DFT results

Compound	Symmetry	Case	Theory	Remark	Result	experiment
InGaSSe	P3m1, trigonal	biaxial ε_∥ = +1.2%, (0001) plane	PBE+D3(BJ)	-	lattice parameter a 3.857 Å; length of lattice vector c 15.90 Å; crystal density 4.792 g cm⁻³; average nearest-neighbour interatomic distance 2.520 Å; minimum first-shell coordination distance d_min of In 2.529 Å; longest In–neighbour distance in the first coordination sphere 2.632 Å	-
γ-molybdenum monocarbide	P-6m2, hexagonal	-	LAK	-	density of electronic states g(E) within roughly 0.2 eV on either side of the Fermi level 0.194 states/eV per atom; avg. Fermi velocity v_F 5.524 10⁵ m/s	-
EuGaO3	C2/m, monoclinic	-	GGA-PBEsol	-	volume per atom 14 Å^3/atom	-
Ag2PdO2	Immm	at 2 GPa	PET-OMat-S (machine-learned potential)	without LO-TO splitting	top zone-centre optical mode 465 cm⁻¹	-
Ga5BN4Sb2	P3m1, trigonal	-	GGA-PBEsol	-	volume per atom 15 Å^3/atom	-
ScMg2Se3F	P-6m2, hexagonal	biaxial ε_∥ = -3%, (0001) plane	WC	-	volume per atom 18 Å^3/atom	-
Ga8NAs4Sb3	P3m1, trigonal	-	GGA-PBEsol	-	E_form -0.1 eV per atom	-
InAl	R-3m, rhombohedral	at a pressure of 8 GPa	RPBE	-	density of electronic states g(E) within roughly 0.2 eV on either side of the Fermi level 0.391 states/eV per atom; avg. Fermi velocity v_F 14.58 10⁵ m/s	-
disodium oxide	Pn-3m, cubic	-	GGA-PBE	-	elastic stiffness c11 26.88 GPa; elastic stiffness c12 30.38 GPa; elastic stiffness c44 14.24 GPa	-
Li2Ca4AgCd	R-3m, rhombohedral	-	GGA-PBE	-	elastic stiffness c33 50.33 GPa; elastic stiffness c44 12.44 GPa	-
ZrTiNbN3	P3m1, trigonal	-	MACE-MPA-0 (machine-learned potential)	-	elastic stiffness c44 155.0 GPa	-
PbTiO3	Pm-3m	on the lattice of PbHfO3	mBJ	-	calculated lowest direct band-gap energy E_dir 2.322 eV	-
TiSi	Cmmm	+3% biaxial strain in the (001) plane	GGA-PBEsol	-	calculated bandgap 0.0 eV	unstrained TiSi (Pnma): band gap 0 eV (metallic, no gap)
AgZnGaAs2	P2/m, monoclinic	-	GGA-PBE	-	density of electronic states g(E) within roughly 0.2 eV on either side of the Fermi level 0.341 states/eV per atom	-
MgCdSn2O6	R3, rhombohedral	ε_biax = +1.5% in the (10-10) plane, all other strains zero	HSE06@PBE	-	calculated lowest direct band-gap energy E_dir 3.252 eV	-
HfVO4	Cmmm, orthorhombic	biaxial ε_∥ = -3%, (001) plane	CHGNet 0.3.0 (machine-learned potential)	-	volume per atom 11 Å^3/atom	-
GeSiO4	Cmmm, orthorhombic	+3% [010] uniaxial strain, lateral dimensions fixed	r²SCAN0	-	calculated lowest direct band-gap energy E_dir 5.990 eV	-
1T-HfS2	P-3m1	-	PBE+D3(BJ)	-	harmonic mean of the directional hole effective masses 0.656 mₑ	-
wurtzite BeTe	P63mc	-2.4% biaxial strain in the (0001) plane	HSE06@PBE	-	calculated bandgap 2.7 eV	unstrained BeTe (F-43m): band gap 2.8 eV
La-123 (La-123)	-	-	GGA-PBE	-	lattice parameter a 3.912 Å; unit-cell edge length b 3.984 Å; length of lattice vector c 11.92 Å; crystal density 6.399 g cm⁻³; average nearest-neighbour interatomic distance 2.129 Å; minimum first-shell coordination distance d_min of Cu 1.875 Å	a = 3.923, c = 11.782 Å (La-123 structure, X-ray diffraction, on the paper's own axes)
Bi2Te3	R-3m	-0.5% biaxial strain in the (0001) plane	PBE+D3(BJ)	-	E_strain 0.423 meV per atom; mean in-plane normal stress in the tension-positive convention -0.365 GPa	-
Ga8Te2Se3S3	P3m1, trigonal	-	MACE-MPA-0+D3(BJ) (machine-learned potential)	-	incompressibility 34 GPa	-
FeNiSn2	P6/mmm, hexagonal	-	PET-OMat-S (machine-learned potential)	-	volume per atom 18 Å^3/atom	-
Ta4MoC5	R-3m	+1.5% biaxial strain in the (10-10) plane, other dimensions held	GGA-PBEsol	-	average nearest-neighbour interatomic distance 2.216 Å; minimum first-shell coordination distance d_min of Ta 2.213 Å; longest Ta–neighbour distance in the first coordination sphere 2.250 Å	-
CsAuSe	Cmcm, orthorhombic	+2.4% uniaxial strain parallel to [100]	r²SCAN+D3(BJ)	-	volume per atom 36 Å^3/atom	unstrained CsAuSe (Cmcm): volume 35.34 Å³/atom (diffraction)
Sn2SSe	Pmm2, orthorhombic	in the Pb2SSe lattice	DFT-LDA	doubtful: the k-points may have missed a band edge, or a crossing of bands	calculated lowest direct band-gap energy E_dir 0.351 eV	-
MoPd2NiGe2	P-4m2	-	GGA-PBEsol	-	volume per atom 15 Å^3/atom	-
SrMgTe2	P4/mmm, tetragonal	-	AM05	-	elastic stiffness c44 16.31 GPa; polycrystalline Poisson's ratio ν (Hill average) 0.250; longitudinal sound speed in the polycrystalline material 3.801 km/s; transverse elastic wave velocity in the polycrystal 2.196 km/s; Debye temperature (elastic) 228.6 K	-
C15 RbBi2	-	ε_biax = +2% in the (001) plane, all other strains zero	GGA-PBE	doubtful: the k-mesh, or the interpolation on it, may be too coarse	density of electronic states g(E) within roughly 0.2 eV on either side of the Fermi level 0.675 states/eV per atom	-
ScYAl2O6	P-3m1	at 2.5 GPa	GGA-PBEsol	-	electron band mass 0.41 mₑ	-
ilmenite-type ZnSnO3	R-3	+3% biaxial strain in the (0001) plane, other dimensions held	PET-OMat-S (machine-learned potential)	-	E_strain 24.17 meV per atom; mean in-plane normal stress in the tension-positive convention 10.10 GPa	-
Ga2Al3P2As3	Imm2	-3% biaxial strain in the (100) plane, other dimensions held	GGA-PBE	-	average nearest-neighbour interatomic distance 2.368 Å; minimum first-shell coordination distance d_min of As 2.415 Å; longest As–neighbour distance in the first coordination sphere 2.432 Å	-